DFT results

crystal  space group  case  observed  theory  remark  calculated bandgap energy [eV]
ordered Mg0.5Zn0.5SiN2  Pc  -  -  DFT (LDA)  -  3.72
silica (SiO2)  I-4  -  SiO2 (phase not stated): band gap 9.0 eV (300 K)  HSE06@PBE  -  7.44
InSbSTe2  R3m  -  -  hybrid DFT (HSE06)  -  0.51
ordered InTe0.5S0.5  Ama2  -  -  DFT (LDA)  -  0.00
alpha-alane (AlH3)  -  ε_[0001] = +1%, uniaxial  unstrained AlH3 (R-3c): optical gap 3.72 eV (powder, UV-vis diffuse reflectance absorption edge)  GW (G0W0 from PBE)  -  4.17
SnPtS3Se  P3m1  biaxial ε∥ = -1.6%, (0001) plane  -  hybrid DFT (HSE06)  -  1.32
La2TiGaO6  P4/mmm  -  -  DFT (LDA)  -  0.00
indium monoselenide (InSe)  R3m  -  band gap 1.32 eV (rhombohedral, indirect)  GLLB-SC  -  0.86
HfTiVN3  I4mm  biaxial ε∥ = +2.4%, (001) plane  -  AM05  -  0.00
4H-germanium carbide  P6_3mc  -  -  GLLB-SC  -  3.30
RbBr  Pm-3m  +6.75% shear strain between [001] and [110]  unstrained RbBr (Fm-3m): band gap 7.2 eV  HSE06@PBE  -  5.66
Cd2SSe  P3m1  -  -  PBE0@PBE  -  2.17
TiCr3O6  R3  +4.5% shear strain between [1-100] and [0001]  -  LDA+U  -  0.00
hexagonal yttrium orthoaluminate  -  -  -  GW (G0W0 from PBE)  -  5.60
Cu3TaSe3S  R3m  -  -  GW (G0W0 from PBE)  -  2.35
RuCu  Pm-3m  at p = 12 GPa  -  WC  -  0.00
ordered Hf0.5Ti0.5N  P4/mmm  under +1.5% shear between [110] and [001]  -  DFT (PBEsol)  -  0.00
PtNiGe  P6_3/mmc  -  -  DFT (PBEsol)  -  0.00
ordered Sn0.5Si0.5O2  F222  ε_biax = -3% in the (001) plane, all other strains zero  -  DFT (PBE)  -  2.49
tetragonal hafnia  -  biaxial ε∥ = +2%, (001) plane  unstrained HfO2 (phase not stated): band gap 5.5 eV (bulk)  GW (G0W0 from LDA)  -  6.17
IrSn4  Ccce  -1.5% biaxial strain in the (001) plane  unstrained IrSn4 (I41/acd): band gap 0 eV (a metal, no gap)  DFT (PBE)  -  0.00
Ba3SSe2  P-6m2  -  -  HSE06@PBE  -  2.95
Y2Ge2Te5  P-3m1  -  -  hybrid DFT (HSE06)  -  1.29
Li2AgHF2  P-3m1  ε_biax = -2.25% in the (0001) plane, all other strains zero  -  PBE+D3(BJ)  doubtful: so small a gap may close between the k-points  0.03